hybrid DFT (HSE06) predicts that V_As^× (next to 1 Al and 3 Ga) in Ga2AlAs3 (Cm) (30 atoms per supercell) has a largest local magnetic moment (spin contribution) of 0.173 μB.
DFT (PBE) predicts that Al_Hg in a sheet of HgSO4 (1/4 substitution) (remark: doubtful) has a largest local magnetic moment (spin contribution) of 0.464 μB.
SCAN predicts that cubic double perovskite Sr2NiWO6 has a largest local magnetic moment (spin contribution) of 1.693 μB. In the lab, Sr2NiWO6 (tetragonal B-site ordered double perovskite, I4/m) shows an ordered moment of 1.9 μB (for Ni, 1.5 K, neutron powder diffraction).
DFT (PBE) gives ordered Hf0.5Ti0.5MoO4 (P2) (remark: doubtful) a largest local magnetic moment (spin contribution) of 1.636 μB.
DFT (PBEsol) gives Nb_Zr (site 1 of 2) in ordered Hf0.25Zr0.75O2 (Pmm2) (1/6 substitution) (remark: doubtful) a largest local magnetic moment (spin contribution) of 0.716 μB.
optB86b-vdW gives ZnCuAl4O8 (F-43m) a largest local magnetic moment (spin contribution) of 0.612 μB.
DFT (PBEsol) gives a (1 0 0)-oriented FeBiI surface (Pmn21) (slab thickness = 5.6 Å) a largest local magnetic moment (spin contribution) of 2.184 μB.
r2SCAN+rVV10 gives a nanosheet of VOCl (Pmmn) (1 ML) a largest local magnetic moment (spin contribution) of 1.871 μB.